Calculated properties

| compound | space group | case | functional | remark | result | observed |
|---|---|---|---|---|---|---|
| Ti$_4$V$_2$CN | P$\bar{3}$m1, trigonal | on the lattice of Ti4Al2CN | r2SCAN meta-GGA | - | density of states N(E) averaged over approximately E$_F$ ± 0.2 eV 1.092 states/eV per atom | - |
| ordered W$_{0.75}$Mo$_{0.25}$S$_2$ | P$\bar{6}$m2, hexagonal | -1.2% uniaxial strain along [0001] | B3LYP | - | calculated direct band gap 2.480 eV | W0.75Mo0.25S2 (alloy, P63/mmc): band gap 2.27 eV (1 layer, 300 K, scanning tunnelling spectroscopy) |
| ZrGeSi$_2$O$_8$ | P2/m, monoclinic | - | SCAN | doubtful: it includes the strain energy of another functional's geometry | formation energy -2.75 eV atom⁻¹ | - |
| PdCoNi$_6$ | R$\bar{3}$m, rhombohedral | - | GGA-PBEsol | - | V/N 11.1 Å^3/atom | - |
| Pb$_2$SnHfO$_6$ | P4/mmm, tetragonal | - | DFT-LDA | - | formation energy -2.24 eV atom⁻¹ | - |
| Cu$_2$BiSb | P$\bar{6}$m2, hexagonal | - | GGA-PBE | - | density of states N(E) averaged over approximately E$_F$ ± 0.2 eV 0.423 states/eV per atom; average v$_F$ 7.785 10⁵ m/s | - |
| PtAgCu4 | Pm | +1% biaxial strain in the (001) plane, other dimensions held | GGA-PBEsol | - | mean nearest-neighbour (NN) spacing 2.559 angstrom; shortest bond length from Pt to its first coordination sphere 2.604 angstrom; maximum distance from Pt to its first-shell neighbors 2.856 angstrom | - |
| WReS$_3$Se | P3m1, trigonal | - | GGA-PBE | doubtful: it includes the strain energy of another functional's geometry | formation energy -0.46 eV atom⁻¹ | - |